First-principles data

Task: estimate the HSE06+D3 result for C2F6Hg2O6S2 (space group P-1, triclinic) (1.5 GPa).
Answer: calculated lowest direct bandgap 4.916 eV

Task: estimate the HSE06 hybrid DFT result for Mg2Ba2Sb3 (space group C2/m, monoclinic) (+1% strain along the [001] axis, no transverse cell relaxation).
Answer: calculated lowest direct bandgap 0.806 eV, E_strained − E_unstrained 0.723 meV/atom and uniaxial stress σ (positive in tension) 0.707 GPa

Q: What does rVV10 give for monoclinic CBr4 (space group C2/c, monoclinic) (6 GPa)?
A: The calculated lowest direct bandgap is 2.093 eV.

Task: estimate the vdW-DF3-opt1 result for GaSnO3 (space group P-31m) (on the lattice of AlSnO3).
Answer: calculated lowest direct bandgap 2.049 eV

Task: estimate the HSE06@PBE result for SnKAs (space group P63mc, hexagonal) (ε_biax = +2% in the (10-10) plane).
Answer: calculated lowest direct bandgap 0.642 eV

Q: What does HSE06 hybrid DFT give for ordered Ba2Sr0.5Ca0.5NBi (space group Cmmm, orthorhombic)?
A: The calculated lowest direct bandgap is 0.240 eV.

Q: What does B3LYP give for TaScO4 (space group Cmmm, orthorhombic) (uniaxial strain ∥ [010]: -1%)?
A: The calculated lowest direct bandgap is 4.133 eV.

Task: estimate the DD-r2SCANH result for CsI3 (space group R-3m, rhombohedral).
Answer: calculated lowest direct bandgap 4.535 eV
As measured, CsI3 (Pnma) has a band gap of 1.79 eV (single crystal).

Task: estimate the GW (G₀W₀@r2SCAN) result for C4H4TlI3N2 (space group P-1, triclinic) (uniaxial strain ∥ [010]: -0.75%).
Answer: calculated lowest direct bandgap 3.956 eV

Q: What does GW (G₀W₀@HSE06) give for ordered Cd0.5Zn0.5Se0.875Te0.125 (space group Pmm2, orthorhombic) (applied [001]–[100] shear of +4.5%)?
A: The calculated lowest direct bandgap is 1.728 eV.

Q: What does HSE06+D3(BJ) give for CrO2 (space group R3m, rhombohedral)?
A: The calculated lowest direct bandgap is 1.899 eV.

Q: What does HSE06 hybrid DFT give for TiSrF6 (space group R-3m, rhombohedral)?
A: The calculated lowest direct bandgap is 6.640 eV.

Q: What does HSE06 hybrid DFT give for LaAg3Sb2 (space group P-3m1) (+1.12% shear strain between [1-100] and [11-20]) (remark: doubtful: the gap is so narrow that the bands may be crossed or inverted)?
A: The calculated lowest direct bandgap is 0.753 eV.

Task: estimate the DD-r2SCANH result for C4H9NO4Se (space group Pc, monoclinic).
Answer: calculated lowest direct bandgap 7.340 eV

Task: estimate the r2SCAN50 result for NbZnAgO4 (space group I-4, tetragonal).
Answer: calculated lowest direct bandgap 7.753 eV

Q: What does HSE06+D3(BJ) give for Hf5S6Te4 (space group P3m1) (+1.5% biaxial strain in the (0001) plane)?
A: The calculated lowest direct bandgap is 0.779 eV.